Calculated properties

At the DFT-r2SCAN level, PdSr2H4 (No. 139) shows a volume of 15.0 Å³ per atom. At the rVV10 level, HgNbI4 (No. 12) shows a ΔHf of -0.65 eV per atom. According to DFT-HSE06, ScSbO3 (No. 160) has a calculated Eg of 4.70 eV. According to DD-RSH-CAM+SOC, Zn2CdRbKSe4 (No. 8) (at the lattice parameters of KRbMgZn2Se4) has a calculated smallest direct gap of 2.922 eV. At the DFT-r2SCAN level, TaLiO2 (No. 194) shows a lattice constant a of 2.891 Å, a c of 10.48 Å, a D_calc of 9.628 g/cm3 and an average nearest-neighbor distance of 2.114 Å. At the DFT-HSE06 level, L12 Pd3Cr (No. 221) (remark: not the ground state) shows a magnetic moment per atom of 0.88 μB/atom. According to DFT-r2SCAN, AlNaCs2Br6 (No. 225) has a CBM effective mass of 0.37 m0. According to SCAN+rVV10, LaHgAsO (P4/nmm) has a ΔHf of -1.89 eV per atom. According to DFT (LDA), Ba4PI5 (No. 12) (remark: doubtful: it includes the strain energy of another functional's geometry) has a ΔHf of -1.87 eV per atom. At the LAK level, Sn4Cr (No. 229) shows a magnetic moment per atom of 0.61 μB/atom. According to PET-OMAD-S (machine-learned potential), SnN2 (No. 205) has a modulus of rigidity (Hill average) of 145.7 GPa, a Young's modulus (Voigt–Reuss–Hill average) of 349.9 GPa, an elastic stiffness c11 of 394.4 GPa, an elastic stiffness c12 of 95.20 GPa, an elastic stiffness c44 of 143.1 GPa and a Hill-averaged Poisson ratio of 0.201. According to PET-MAD-S 1.6 (machine-learned potential), AgIn2SbS2 (I-4m2) has a volume of 27.8 Å³ per atom. According to mBEEF, MoSnS4 (I-4) (remark: doubtful: the gap is so narrow that the bands may be inverted) has a CBM effective mass of 0.50 m0. At the DFT-PBEsol level, ZnSiPSb (No. 9) ((001)-plane biaxial strain: -0.75%) (remark: without LO-TO splitting) shows a highest Γ-point phonon frequency of 461 cm-1. According to PET-OMat-S (machine-learned potential), CoTi2H2 (No. 139) has a volume of 9.6 Å³ per atom. At the PET-OMat-S (machine-learned potential) level, ilmenite lithium niobate ([1-100], [11-20] shear strain component = +3%) shows a minimum optical phonon frequency ω_min at the Γ point (imaginary modes negative) of 158.4 cm-1. According to DFT-r2SCAN, ordered In0.25Ga0.25Al0.5N (No. 160) has a volume of 11.9 Å³ per atom. According to DFT-r2SCAN, CuAu-type IrNb ((110)-plane biaxial strain: -0.8%) has a density of states within about 0.2 eV of the Fermi energy of 0.757 states/eV per atom, an average band velocity magnitude at EF of 6.458 10⁵ m/s, a strain energy Es of 2.069 meV atom⁻¹ and an avg. in-plane stress (+ = tension) of -2.363 GPa. At the LC-ωPBE level, iron tetrafluoride (No. 65) (remark: not the ground state) shows a calculated Eg of 8.24 eV. According to PET-OMat-S (machine-learned potential), Ni2MoV5 (No. 115) has a volume of 13.0 Å³ per atom. At the PBEsol+SOC level, Al3VZr2 (No. 166) shows a magnetic moment per atom of 0.06 μB/atom. At the PET-OMat-S+D3(BJ) (machine-learned potential) level, VMg2I6 (No. 162) shows a ΔHf of -1.16 eV per atom. At the DFT-HSE06 level, AlAu2Zn (No. 123) shows a ΔHf of -0.29 eV per atom. According to DFT-HSE06, VYOSe2 (No. 12) (pressure: 2.5 GPa) (remark: doubtful) has a calculated Eg of 0.39 eV. According to DFT-r2SCAN, Al3AuRu2 (No. 65) has a lattice constant a of 4.207 Å, a unit cell dimension b of 12.74 Å, a c of 3.109 Å, a D_calc of 9.569 g/cm3 and an average nearest-neighbor distance of 2.576 Å. At the DFT (LDA) level, BGa3Al4N8 (No. 156) shows a volume of 10.2 Å³ per atom. According to DFT-PBEsol, ordered Sc2Se1.5S0.5Te (No. 5) ((010)-plane biaxial strain: +1%) (remark: doubtful) has a low-frequency dielectric constant of 24.4. According to DFT-HSE06, AlGa2AuSb4 (No. 12) has a calculated Eg of 0.00 eV. At the DFT-r2SCAN level, Nb8Ir (I4/mmm) shows a D_calc of 9.875 g/cm3, an average nearest-neighbor distance of 2.808 Å, a lattice constant a of 9.755 Å, a c of 3.306 Å and a ⟨dNN⟩ (Nb site, 8-fold coordination) of 2.836 Å. At the DFT-PBEsol level, Au2MgBa (No. 166) shows a minimum optical phonon frequency ω_min at the Γ point (imaginary modes negative) of 68.71 cm-1, a basal-plane ρe-ph at 300 K of 13.47 micro-ohm cm, a c-axis ρe-ph at 300 K of 30.84 micro-ohm cm, a dimensionless electron–phonon coupling λel-ph of 0.350 and an electron mean free path λ (300 K) of 9.816 nm. At the SevenNet-l3i5+D3(BJ) (machine-learned potential) level, potassium aurate (No. 12) shows a volume of 16.9 Å³ per atom. Experimentally, KAuO2 (Pmmm) has a volume of 15.75 Å³/atom (diffraction). According to DFT-HSE06, Y4AsS3 (No. 139) (remark: without LO-TO splitting) has a highest Γ-point phonon frequency of 283 cm-1.